Calculated properties

crystal  symmetry  functional  mean atomic volume [Å3/atom]  measured
(NF4)(BF4)  Pbcm  r2SCAN+rVV10  11.6  -
Mg3Ir3Si8  F-43m  r2SCAN  16.2  -
Sr8HfZr7O24  P-1  r2SCAN0  13.7  -
HfSnNb2(PO4)6  R3  r2SCANh  14.5  -
Pt2HfSi  Cmcm  PBEsol  15.7  -
Hf2NbC2  C2/m  r2SCAN  14.3  -
eta-Zr4Cu2O  -  r2SCAN+rVV10  16.3  -
MgBe7Sn8As16  I-4  r2SCANh  22.7  -
Ba7PbRu16O48  P-31m  r2SCAN  14.8  -
HfRuP  P-62m  r2SCAN  14.9  -
KMgBO3  P213  r2SCANh  13.1  volume = 13.30 Å³/atom (295 K, diffraction)
Ta2Cr  P42/mnm  r2SCAN+rVV10  16.2  -
Mn5Fe  C2/m  r2SCAN  13.4  -
LaMnSbO6  P312  r2SCAN  13.2  -
La2Ni3IrSn4  P4mm  r2SCAN  20.8  -
Cu2VO3(AsO4)  Cm  r2SCAN+U+rVV10  12.2  -
MgZn3Se4  I-42m  r2SCAN+rVV10  23.3  -
MgPdAl  Pnma  r2SCAN  16.6  -
Cu(CO)(HSO4)  P21/c  r2SCAN+rVV10  12.6  volume = 14.00 Å³/atom (diffraction)
palladium ditelluride  P-3m1  r2SCAN  25.1  volume = 23.90 Å³/atom (113 K, diffraction)
Cu4Ag  P4/nmm  r2SCAN  12.7  -
LuY35Mo6O72  P1  r2SCAN  13.4  -
DyZnPO  R-3m  r2SCAN  16.4  -
LaAu3Zn2  Cmcm  r2SCAN  20.2  -